First-principles data

* alpha-Al3Y, -2.4% biaxial strain in the (0001) plane: GGA-PBEsol strain perpendicular to the (0001) plane 1.632 %
* Al2Hf3Ba3 (space group P-4m2, No. 115), at 6 GPa: GGA-PBEsol DOS near EF (about ±0.2 eV) 1.154 states/eV per atom
* CuPt (space group Amm2, No. 38): r2SCAN meta-GGA DOS near EF (about ±0.2 eV) 0.719 states/eV per atom, Fermi velocity averaged over the Fermi surface 5.033 10⁵ m/s
* SnPbBa2O6 (space group Fm-3m, No. 225): RPBE average volume per atom 15.9 Å^3/atom
* ZrHfCN (space group Pm, No. 6), +1% uniaxial strain along [010]: GGA-PBEsol a-axis lattice constant 5.599 Å, unit-cell parameter b 3.276 Å, c-axis lattice parameter 10.72 Å, ρ 10.14 g/cc, average nearest-neighbor distance ⟨dNN⟩ 2.274 Å, minimum distance from C to its nearest neighbors 2.266 Å
* β-tin Si (space group I4_1/amd, No. 141), +1.2% uniaxial strain along [110]: GGA-PBE DOS near EF (about ±0.2 eV) 0.353 states/eV per atom, Fermi velocity averaged over the Fermi surface 12.67 10⁵ m/s, strain energy Es 1.358 meV atom⁻¹, uniaxial stress σ (positive in tension) 1.999 GPa
* InAl5Te3Se3, free-standing 2D crystal, +2% biaxial strain in its plane: MACE-MPA-0 (machine-learned potential) strain energy Es 5.833 meV atom⁻¹, mean in-plane stress (σxx + σyy)/2 (negative in compression) 1.289 N/m
* cubic SnCsCl3 (space group Pm-3m, No. 221): WC calculated lowest direct bandgap 0.538 eV [experiment: band gap = 2.83 eV (cubic perovskite, powder, 300 K, UV-visible diffuse reflectance)]